Simulation summary

- Fe(OH)Cl2·H2O [P1, triclinic]: HSE06+D3 maximum local moment m_max 3.89 μ_B, saturation magnetisation μ_0M_s 0.00 T, FM stabilisation energy against the most favourable competing order -79 meV per magnetic atom
- NbI3Br [Cmc2_1, orthorhombic]: r²SCAN+D4 net spin moment 0.0 μB/atom
- Ba7O12 [I4/mmm, tetragonal]: r2SCAN ρ_calc 5.69 g cm⁻³, formation energy ΔEcp relative to the most competing phases 11 meV per atom, E_coh 4.76 eV per atom
- MoW2O9 [Cmm2, orthorhombic]: r2SCAN E_form -2.2 eV per atom
- U2Nb [P6/mmm]: r2SCAN bulk modulus B0 152 GPa
- MoCs2O4 [Fd-3m, cubic]: HSE06 cell volume per atom 23 A^3/atom; vs experiment: MoCs2O4 (Pnma): volume 23.15 Å³/atom (diffraction)
- Tl2HgSnTe4 [I-42m]: PBEsol, at 300 K with vibrations PBEsol volume at 300 K including vibrational effects 31.91 A^3/atom; vs experiment: volume 31.54 Å³/atom (175 K, diffraction)
- K2CoPdF6 [P21/m]: PBE net spin moment 0.0 μB/atom
- CsLi2Bi [R-3m]: r2SCAN E_form -0.6 eV per atom
- Ga2CdTe2Se2 [C2, monoclinic]: r2SCAN ρ_calc 5.35 g cm⁻³, formation energy ΔEcp relative to the most competing phases 10 meV per atom
- BeW3B [P4/nmm, tetragonal]: PBE net spin moment 0.0 μB/atom
- ScCoSi [Pnma]: r2SCAN ρ_calc 5.04 g cm⁻³, formation energy ΔEcp relative to the most competing phases -58 meV per atom, E_coh 5.26 eV per atom, Fermi-level density of states 0.33 per eV per atom
- MgCaS2 [R-3m, rhombohedral]: HSE06 computed Eg (direct) 4.76 eV
- PbBr2 [Cmce, orthorhombic]: PBE cell volume per atom 43 A^3/atom; vs experiment: PbBr2 (Pnma): volume 30.32 Å³/atom (diffraction)
- MnCs2S2 [Ibam, orthorhombic]: PBEsol+DMFT at 600 K, paramagnetic largest instantaneous local magnetic moment along one axis from DMFT 4.74 μ_B, largest persistent on-site moment along one axis in the paramagnetic DMFT solution 4.7 μ_B, computed energy gap of the paramagnetic state from dynamical mean-field theory 2.7 eV
- NiAsP [Pmn2_1, orthorhombic]: PBE ρ_calc 5.96 g cm⁻³, formation energy ΔEcp relative to the most competing phases 19 meV per atom, E_coh 4.05 eV per atom, Fermi-level density of states 0.39 per eV per atom